DFT results

Within DFT (r2SCAN), Ca$_2$SrTi$_3$O$_9$ (space group Cmmm) (at 4 GPa) is found to have a theoretical energy gap of 2.35 eV.
Sn2Ge7Pb3 (space group P3m1) was studied in r2SCAN+rVV10 (remark: doubtful: it includes the strain energy of another functional's geometry), where its formation energy equals 0.23 eV/atom.
Nb$_4$VN$_5$ (space group P$\bar{6}$m2) was studied in DFT-PBE, where its theoretical energy gap equals 0.00 eV.
Within rev-vdW-DF2, GaBP2 (space group P-3m1) is found to have an average DOS within approximately ±0.2 eV of the Fermi level of 0.309 states/eV per atom.
Within DFT-PBE, ordered InP$_{0.5}$As$_{0.5}$ (space group P$\bar{4}$m2) (+1% uniaxial strain along [100]) is found to have a cell volume per atom of 27.9 Å³/atom.
NbNBr (space group Pmn2$_1$) (on the lattice of NbNCl) was studied in r2SCAN+D3(BJ), where its mean nearest-neighbour distance equals 2.117 Å and its mean bond length between the Br site and its 2 nearest neighbours equals 2.612 Å.
Within DFT-PBEsol, ScCu$_2$AlO$_4$ (space group C2/m) is found to have an a-axis length of 11.41 Å, a lattice parameter b of 3.025 Å, a c of 5.293 Å, a ρ of 4.836 g/cc, a mean nearest-neighbour distance of 1.873 Å and a cell angle beta (conventional cell) of 98.71 degrees.
beta-brass (CuZn) (space group Pm-3m) was studied in DFT (r2SCAN), where its cell volume per atom equals 12.5 Å³/atom. Experiment gives it a volume of 12.77 Å³/atom (diffraction).
ordered Ga$_{0.4}$Al$_{0.6}$P (space group I$\bar{4}$m2) (at 3 GPa) was studied in DFT-PBE, where its a-axis length equals 3.851 Å, its c equals 27.17 Å, its ρ equals 3.092 g/cc, its mean nearest-neighbour distance equals 2.355 Å, its minimum first-shell distance around Al equals 2.354 Å and its maximum distance from Al to its first-shell neighbors equals 2.357 Å.
CsCl-type LiAu (space group Pm-3m) was studied in DFT-PBE, where its cell volume per atom equals 15.3 Å³/atom.
Within HSEsol, Ag5PS4 (space group Cmc21) is found to have a theoretical energy gap of 1.70 eV.
ordered Mg$_{0.25}$Cd$_{0.25}$Zn$_{0.5}$O (space group Amm2) (-0.8% uniaxial strain along [010]) was studied in PET-OMat-S (machine-learned potential), where its cell volume per atom equals 14.0 Å³/atom.
Within DFT-PBE, Y2Cl3 (space group C2/m) (+1.2% biaxial strain in the (001) plane) is found to have a lattice parameter b of 3.891 Å, a ρ of 3.424 g/cc, a mean nearest-neighbour distance of 2.739 Å, a minimum first-shell distance around Cl of 2.711 Å, a maximum distance from Cl to its first-shell neighbors of 2.829 Å and a strain component in the direction normal to (001) of -0.524 %. Measurements on Y2Cl3 (C2/m) find a = 15.144, b = 3.825, c = 10.077 Å (powder, Guinier X-ray diffraction, on the paper's own axes).
A sheet of NbS2 was studied in DFT-PBEsol, where its average DOS within approximately ±0.2 eV of the Fermi level equals 0.839 states/eV per atom.
TiNbAl$_6$ (space group Cmmm) (-1.5% uniaxial strain along [100], other dimensions held) was studied in optB88-vdW, where its theoretical energy gap equals 0.00 eV.
Within PW91, Ti3VC2N2 (space group Cm) (-2.4% biaxial strain in the (001) plane) is found to have a cell volume per atom of 9.3 Å³/atom.
Within DFT (r2SCAN), TaTi$_2$VO$_8$ (space group Cm) is found to have a formation energy of -3.15 eV/atom.
KAlHf$_2$O$_6$ (space group P4/mmm) was studied in DFT (r2SCAN), where its ρ equals 6.593 g/cc, its mean nearest-neighbour distance equals 2.151 Å, its a-axis length equals 4.035 Å, its c equals 8.031 Å and its mean bond length between the K site and its 20 nearest neighbours equals 3.241 Å.
CuCd$_4$As$_3$ (space group P$\bar{6}$m2) (at 1.5 GPa) was studied in MACE-MPA-0 (machine-learned potential), where its cell volume per atom equals 22.9 Å³/atom.
TaW (space group Cmmm) was studied in DFT-PBE, where its a-axis length equals 3.241 Å, its lattice parameter b equals 4.623 Å, its c equals 4.553 Å, its ρ equals 17.76 g/cc and its mean nearest-neighbour distance equals 2.794 Å.
Within SevenNet-l3i5 (machine-learned potential), Cr$_3$TlTe$_3$ (space group P6$_3$/m) is found to have a formation energy of -0.10 eV/atom.
cubic SrRuO$_3$ (space group Pm$\bar{3}$m) was studied in DFT-PBE (remark: not the ground state), where its cell volume per atom equals 12.5 Å³/atom. Measurements on SrRuO3 (Pnma) find a volume of 12.08 Å³/atom (diffraction).
cubic perovskite CsCaBr3 (space group Pm-3m) (at 3 GPa) was studied in hybrid DFT (HSE06), where its theoretical energy gap equals 5.79 eV.
Cs$_2$MnCoI$_6$ (space group P$\bar{3}$m1) was studied in PET-OMat-S (machine-learned potential), where its Voigt–Reuss–Hill shear modulus equals 3.11 GPa, its aggregate Young's modulus Y (VRH) equals 8.39 GPa, its elastic stiffness constant C$_{11}$ equals 15.79 GPa, its elastic stiffness constant C$_{12}$ equals 6.90 GPa, its elastic stiffness constant C$_{13}$ equals 2.91 GPa and its elastic stiffness constant C$_{33}$ equals 26.44 GPa.